{"formula": "SrAu2Ge2", "sg": "P4/nmm", "case": "(1 1 0) face, 8.9 Å thin film", "xc": "OFR2", "work function Φ [eV]": 3.8}
{"formula": "LaNiCuAl2", "sg": "P4/nmm", "case": "(1 0 0) face, 4.2 Å thin film", "xc": "optB86b-vdW", "work function Φ [eV]": 3.1}
{"formula": "CoSn4", "sg": "Ccce", "case": "(010) surface, 23.0 Å film", "xc": "PBEsol", "work function Φ [eV]": 4.3}
{"formula": "Pt2CuZn", "sg": "R-3m", "case": "(11-20) face, 8.3 Å thin film", "xc": "optB88-vdW", "work function Φ [eV]": 5.0}
{"formula": "LaPd5Ag2", "sg": "I4/mmm", "case": "(1 0 0) face, 8.3 Å thin film", "xc": "PBEsol", "work function Φ [eV]": 4.2}
{"formula": "Ti4Ru5Ge", "sg": "P4/mmm", "case": "(1 0 1) face, 11.9 Å thin film", "xc": "r²SCAN", "work function Φ [eV]": 3.6}
{"formula": "Ir4Co5", "sg": "I4/mmm", "case": "(1 1 0) face, 11.0 Å thin film", "xc": "PBEsol", "work function Φ [eV]": 5.2}
{"formula": "CoPt2Cu", "sg": "R3m", "case": "(11-20) surface, 8.0 Å film", "xc": "r²SCAN", "work function Φ [eV]": 4.7}
{"formula": "CaO4", "sg": "P2/m", "case": "(110) surface, 9.1 Å film", "xc": "PBEsol", "work function Φ [eV]": 5.1}
{"formula": "rutile MoO2", "sg": "P42/mnm", "case": "(110) surface, 9.8 Å film", "xc": "HSE06", "work function Φ [eV]": 4.4, "experiment": "MoO2 (monoclinic distorted rutile, P21/c): work function = 5.15 eV (VLEED)"}
{"formula": "MgLa2Al", "sg": "P4/mmm", "case": "(1 1 0) face, 10.7 Å thin film", "xc": "PBEsol", "remark": "doubtful: the cells may differ in a second way, such as a distortion that only some of them made, so their differences needn't come from the stated change", "work function Φ [eV]": 3.0}
{"formula": "InAu3Sn3", "sg": "R-3", "case": "(0001) face, 11.9 Å thin film", "xc": "SCAN+rVV10", "work function Φ [eV]": 4.5}
{"formula": "Zr2Ni2In", "sg": "Cmmm", "case": "(1 0 0) face, 7.8 Å thin film", "xc": "r2SCAN+rVV10", "work function Φ [eV]": 4.0}
{"formula": "LaZrPd2Sb2", "sg": "P-3m1", "case": "(11-20) face, 9.1 Å thin film", "xc": "TM", "work function Φ [eV]": 3.7}
{"formula": "MgY6Ru5", "sg": "Immm", "case": "(0 0 1) face, 21.6 Å thin film", "xc": "PBEsol", "work function Φ [eV]": 3.5}
{"formula": "YCoGe2", "sg": "Cmcm", "case": "(1 0 0) face, 10.2 Å thin film", "xc": "optB86b-vdW", "work function Φ [eV]": 4.3}
{"formula": "LaIrIn4", "sg": "Pmma", "case": "(0 0 1) face, 22.3 Å thin film", "xc": "r2SCAN+SOC", "work function Φ [eV]": 3.3}
{"formula": "BaZn", "sg": "P63/mmc", "case": "(11-20) face, 11.5 Å thin film", "xc": "HSE06", "work function Φ [eV]": 2.6}
{"formula": "Ta2Si", "sg": "Pnma", "case": "(1 0 0) face, 6.7 Å thin film", "xc": "HSE12s", "work function Φ [eV]": 3.6}
{"formula": "TiTa2Ge6", "sg": "C222", "case": "(0 0 1) face, 20.2 Å thin film", "xc": "PBEsol", "work function Φ [eV]": 4.3}
{"formula": "MgScRhPd", "case": "(110) surface slab, ~11 Å thick, outermost Mg replaced by Li", "xc": "HSE06", "work function Φ [eV]": 3.8}
{"formula": "Cu3In", "sg": "I4/mmm", "case": "(1 0 0) face, 3.8 Å thin film", "xc": "PBEsol", "work function Φ [eV]": 4.3}
{"formula": "BaGa", "sg": "P63/mmc", "case": "(11-20) face, 8.4 Å thin film", "xc": "PBEsol", "work function Φ [eV]": 2.8}
{"formula": "HfTaSe2Te2", "sg": "P2/m", "case": "freestanding sheet, 3-layer stack", "xc": "rMGGAC", "work function Φ [eV]": 4.7}